Formula, Space group, System, Theory, Remark, Result, expt.
chalcopyrite copper gallium sulfide, -, -, Boltzmann equation in r2SCAN, -, "wave-like tunneling fraction of the lattice thermal conductivity at 300 K from the Boltzmann transport equation with r2SCAN 1.52 %; ratio of maximum to minimum directional lattice thermal conductivity at 300 K from the Boltzmann transport equation with the r2SCAN functional 1.13; lattice thermal conductivity along the least conductive direction at 300 K (BTE, r2SCAN) 10.66 W/mK; average frequency-normalised phonon broadening at 300 K at the r2SCAN level 2.8 %; directionally averaged lattice thermal conductivity κ_L at 300 K from the r2SCAN phonon BTE 11.11 W/mK", thermal conductivity = 9.3 W/(m K) (295 K)
ordered Mg0.5Hg0.5Te, No. 122, (102) surface, r2SCAN+rVV10, -, surface energy σ 0.36 J/m^2, -
AgScSe2, P212121, -, r2SCANh, -, mean atomic volume 22.3 Å³/atom, -
BiCu3S3, P212121, -, Boltzmann equation in r2SCAN, -, r2SCAN BTE mode-averaged phonon linewidth normalized by frequency at 300 K 16.56 %, -
La2Te, No. 62, -, r2SCAN, -, formation energy -1.10 eV per atom, -
Ba8HfTi7O24, No. 107, -, r2SCAN+rVV10, -, mass density 6.39 g/cm³; decomposition energy (negative if stable) 5 meV per atom; E_coh 6.70 eV per atom, -
Na3Cd5, No. 119, (114) surface, r2SCAN+rVV10, -, WF 2.90 eV, -
SrCoRuO5, No. 15, -, r2SCAN, -, mass density 5.31 g/cm³; decomposition energy (negative if stable) 37 meV per atom; E_coh 5.10 eV per atom, -
DyO(NO3), No. 39, -, r2SCANh, 4f moments left out, net spin moment 0.00 μB/atom, -
Sc2RhGa, P4/mmm, (103) surface, r2SCAN, -, surface energy σ 1.47 J/m^2, -
Sc5Rh15B, No. 123, -, r2SCAN, -, mean atomic volume 14.6 Å³/atom, -
HfSi2O6, No. 15, -, HSE06, -, computed electronic band gap 7.44 eV, -
YAlSe3, No. 6, -, TASK, -, computed difference between the minimum direct gap and the fundamental gap with the TASK functional 0.05 eV, -
ZrMoP, No. 189, -, r2SCAN, -, formation energy -1.07 eV per atom, -
AgCuZnGeTe4, No. 82, (114) surface, r2SCAN+rVV10, -, surface energy σ 0.53 J/m^2, -
NiS3O9, No. 9, -, the spin-polarised Bethe-Salpeter equation (on G0W0's levels from HSE06), -, "E_dd (lowest exciton, BSE) 0.74 eV", -
W3Al8, No. 12, -, r2SCAN, -, B_0 164 GPa, -
Sr2Ga, No. 12, -, optB86b-vdW, -, lowest zone-center optical phonon frequency 57 cm⁻¹; highest Γ-point phonon frequency without LO–TO splitting 159 cm⁻¹, -
KLiP2O6, No. 15, (001) surface, r2SCAN, -, surface energy σ 0.36 J/m^2, -
MgPdBi2, No. 129, -, r2SCAN+rVV10, -, formation energy -0.22 eV per atom, -
Ba2AuIn5, No. 38, -, r2SCAN, -, net spin moment 0.00 μB/atom, -
ordered Sn0.5Ge0.5O2, No. 65, -, r2SCAN's bands fitted to HSE06's (with spin-orbit coupling), -, E_CBM − E_VBM of the bands used (HSE06+SOC) 2.97 eV, -
ScTi5N4, No. 12, -, r2SCAN, -, formation energy -1.64 eV per atom, -
Cu4GeS4, P21/c, -, r2SCAN, -, formation energy -0.33 eV per atom, -
AgCuCdGeSe4, No. 82, -, r2SCAN, -, "phonon thermal conductivity κ_ph in the direction where it is highest, from the Boltzmann equation with r2SCAN at 300 K 1.31 W/mK", -
La3GaO6, No. 36, -, HSE06, -, HSE06 BTE lattice thermal conductivity κ_L in the best-conducting direction at 300 K 3.55 W/mK, -
SrGeTeO6, No. 149, (0001) surface, PBEsol, -, surface energy σ 0.95 J/m^2, -
Tl2MgCl4, No. 139, -, r2SCAN, -, modulus of rigidity 8 GPa; elastic modulus (E) 21 GPa, -
Sc4CoRu3, I4/mmm, -, "Meep, on r2SCAN", -, WGP ER (λ = 193 nm) 14.5 dB; wire-grid transmittance T at λ = 193 nm 33 %, -
Ti2Sn3O10, No. 65, -, DD-r2SCANH with spin-orbit coupling, -, computed electronic band gap 4.18 eV, -
Fe2Co2Al, No. 166, (01-18) surface, r2SCAN, -, surface energy σ 2.60 J/m^2, -
MnGaGeO5, No. 58, -, r2SCAN+U, -, formation energy -2.04 eV per atom, -